With LDA, we obtain for Na3LiO2 (Pn-3m) a formation energy of -1.49 eV/atom.

Calculations on VW2 (Fmmm) with PBEsol yield a DOS near EF (about ±0.2 eV) of 0.545 states/eV per atom and an average Fermi velocity of 6.390 10⁵ m/s.

Calculations on a 2D sheet of monoclinic Hf3TiSe8 (hafnium titanium selenide) (C2/m) (1 layer) with LDA yield an electron work function of 5.51 eV.

With PBE+D3(BJ), we obtain for monoclinic NbCoTe2 (niobium cobalt telluride) (P21/c) a formation energy of -0.37 eV/atom.

With r2SCAN, we obtain for a neutral V_Ta center in orthorhombic magnesium tantalate (Pmn21) (36-atom cell) a total magnetization of the cell of 5 Bohr magnetons and a largest local spin magnetic moment μ_spin of 0.907 Bohr magnetons.

Calculations on the (0 1 0) surface plane of orthorhombic MgCoF4 (magnesium cobalt fluoride) (Cmmm) (6.6 Å film) with PBE yield an ionization potential of 5.61 eV.

With LDA, we obtain for trigonal TaMoS3Se (P3m1) (remark: doubtful) a DOS near EF (about ±0.4 eV) of 0.349 states/eV per atom.

Calculations on monoclinic Hg2ZnTe2S (Cm) with PBEsol (remark: doubtful: it includes the strain energy of another functional's geometry) yield a formation energy of -0.24 eV/atom.

With r2SCAN, we obtain for a Ga_Al center (site 1 of 5) in rhombohedral Al5P3As2 (R3m) (1 in 15) a unit-cell edge length a of 3.925 Å, a lattice constant c of 48.09 Å, an average bond length at the dopant site (4 nearest neighbors) of 2.414 Å and an atomic volume change ΔΩ/Ω0 of -0.046 %.

With PBE+D3(BJ), we obtain for ReWS4 (Pm) an average layer-to-layer distance of 6.030 Å.

With LDA, we obtain for Janus PtSSe (P3m1) an average Fermi velocity of 4.135 10⁵ m/s.

Calculations on orthorhombic barium monosilicide(1 0 0) surface (Cmcm) (5.0 Å film) with optB88-vdW yield a DOS near EF (about ±0.2 eV) of 0.731 states/eV per atom.

Calculations on a 2D sheet of litharge (lead(II) oxide) (2 layers) with r2SCAN+rVV10 yield an ionization potential of 4.48 eV.

Calculations on tetragonal CaPbTe2 (calcium lead telluride) (P4/mmm) with AM05 yield a theoretical largest Eg near the Fermi energy of 1.056 eV and a theoretical gap between the highest occupied and lowest unoccupied levels of 1.056 eV.

With SevenNet-0 (machine-learned potential), we obtain for clinobisvanite (bismuth vanadate) a volume of 12.8 Å³ per atom. As measured, BiVO4 (C2/c) has a volume of 12.93 Å³/atom (4 K, diffraction).

Calculations on a 2D sheet of monoclinic PbNiI4 (lead nickel iodide) (C2/m) (1 layer) with rev-vdW-DF2 yield a formation energy of -0.53 eV/atom.

Calculations on the (11-20) surface of MgCdSe2 (P3m1) (8.6 Å film) with AM05 (remark: doubtful: it includes the strain energy of another functional's geometry) yield a surface formation energy of 0.35 J/m².

Calculations on orthorhombic Li3Ag2F5 (lithium silver fluoride) (Immm) with PBEsol yield a formation energy of -2.09 eV/atom.

Calculations on a neutral V_Ba center in cubic perovskite barium stannate (40-atom cell, from the pure elements) with RPBE (remark: doubtful: it includes the strain energy of another functional's geometry) yield a formation energy E_f of 7.76 eV.

With rigid-ion Morse (force field), we obtain for Ba2ZrTiO6 (P4/mmm) a volume of 13.8 Å³ per atom.

With LDA, we obtain for ZrSi2-type hafnium digermanide(0 0 1) surface (9.3 Å film) a DOS near EF (about ±0.2 eV) of 0.358 states/eV per atom.

Calculations on Sn substituting for Bi in Th5Bi3 (P63/mcm) (16.7% Sn) with r2SCAN yield a DOS near EF (about ±0.4 eV) of 1.080 states/eV per atom.

With LDA, we obtain for a Ti_Hf center in orthorhombic HfNbC2 (hafnium niobium carbide) (Pmmm) (under +0.8% of biaxial strain in the (100) plane ({110} on the underlying cubic axes), 1 in 8) (remark: doubtful: it includes the strain energy of another functional's geometry) a substitution energy of 0.48 eV.

With PBE+D3(BJ), we obtain for a Hg_In center in hexagonal InGaTe2 (indium gallium telluride) (P-6m2) (1 in 8) (remark: doubtful) a total magnetization of the cell of 0.302 Bohr magnetons and a largest local spin magnetic moment μ_spin of 0.008 Bohr magnetons.